Computed values

Within PBE, MgO [Pm-3n] (-2% biaxial strain in the (001) plane) is found to have a static k value of 5. As measured, unstrained MgO (phase not stated) has a static permittivity of 9.65 (298 K, 10 kHz to 1 MHz).
Within PBE, γ-MgH2 [Pbcn, No. 60] (+2% biaxial strain in the (001) plane) is found to have a cell volume per atom of 10 A^3/atom. In experiments on unstrained MgH2 (P42/mnm), the volume is 10.27 Å³/atom (diffraction).
Al2PAs [P-4m2] (+3.6% shear strain between [100] and [001]) was studied in PBE, where its calculated minimum direct band gap equals 1.367 eV.
A sheet of CdZnF4 (+3.6% uniaxial strain along a shortest lattice vector, other dimensions held) was studied in PBE+SOC (remark: doubtful), where its directional harmonic mean hole mass ⟨1/m_h*⟩⁻¹ equals 3.013 mₑ.
Within WC, CuAl3 [Pm-3m, No. 221] (remark: doubtful) is found to have an average Fermi velocity of 12.79 10⁵ m/s.
HfZrTi2O8 [Pm, No. 6] (+1.5% uniaxial strain along [010]) was studied in MACE-MPA-0 (machine-learned potential), where its strain energy E_s equals 0.891 meV/atom and its uniaxial stress (+ tensile, − compressive) equals 1.630 GPa.
Ag5CuSn2 [Pmm2] was studied in PBE (remark: doubtful: it includes the strain energy of another functional's geometry), where its formation energy equals 0.0 eV atom⁻¹.
Within PBEsol, MgNb2O6 [P42/mnm, No. 136] (-0.5% biaxial strain in the (001) plane) is found to have a cell volume per atom of 11 A^3/atom. When unstrained MgNb2O6 (Pbcn) is measured, the volume is 11.31 Å³/atom (diffraction).
An ultrathin sheet of MoZrSe4 (on the lattice of MoReSe4) was studied in PW91, where its vacuum work function equals 5.4 eV.
Within HSE06, La2TiFeO6 [P4/mmm, No. 123] is found to have a calculated band gap of 0.0 eV.
HfV4Si3 [I4/mcm, No. 140] was studied in PET-OMAD-S (machine-learned potential), where its cell volume per atom equals 14 A^3/atom.
Within PBE, an ultrathin sheet of HfZrS2Se2 is found to have a calculated minimum direct band gap of 0.653 eV.
Hf2WSiO8 [R3m, No. 160] was studied in PBEsol (remark: doubtful: a missing or small moment may come from starting with too little spin, or none), where its electronic density of states near the Fermi level (within about 0.4 eV) equals 0.370 states/eV per atom.
ordered In0.75Ga0.25Sb [P-43m, No. 215] was studied in PBE, where its lowest optical phonon frequency at Γ (imaginary shown as negative) equals 34.25 cm^-1.
AgGaOTe [R3m, No. 160] was studied in PBE+D3, where its electronic density of states near the Fermi level (within about 0.2 eV) equals 0.304 states/eV per atom.
An ultrathin sheet of CrGeTe3 (+1.2% biaxial strain in its plane) was studied in PBE, where its magnetic moment equals 0.6 μ_B/atom.
As3N5 [Imm2, No. 44] (+2.4% biaxial strain in the (100) plane) was studied in r²SCAN, where its directional harmonic mean hole mass ⟨1/m_h*⟩⁻¹ equals 1.429 mₑ, its strain energy E_s equals 5.847 meV/atom and its direction-averaged in-plane stress σ_ip (positive for tension) equals 3.641 GPa.
Li4AgCuBi2 [R3m, No. 160] was studied in PBEsol+D3(BJ) (remark: doubtful: it includes the strain energy of another functional's geometry), where its formation energy equals -0.3 eV atom⁻¹.
PdRuFe4 [Cmme] was studied in WC, where its electronic density of states near the Fermi level (within about 0.4 eV) equals 1.454 states/eV per atom, its spin polarization near the Fermi level equals -3.16 % and its max. atomic spin moment m_s equals 2.773 Bohr magnetons.
Within PBE, sinoite (Si2N2O) (-2% uniaxial strain along [100]) is found to have a largest O–ligand distance in the first coordination shell of 1.631 Å and a strain averaged over the two transverse directions of 0.421 %.
Te8O [C2, No. 5] was studied in PBEsol, where its polycrystalline transverse sound velocity equals 1.631 km s⁻¹ and its elastic-constant Debye temperature T_D equals 176.1 K.
Within LDA, ordered Ta0.2Nb0.8N [Amm2, No. 38] (+1.6% biaxial strain in the (001) plane, other dimensions held) is found to have an electronic density of states near the Fermi level (within about 0.2 eV) of 0.102 states/eV per atom.
Within CHGNet 0.3.0 (machine-learned potential), HfVO4 [P4/mmm, No. 123] (at 3 GPa) is found to have a cell volume per atom of 10 A^3/atom.
CsCl-type CsBr was studied in optB88-vdW, where its cell volume per atom equals 40 A^3/atom.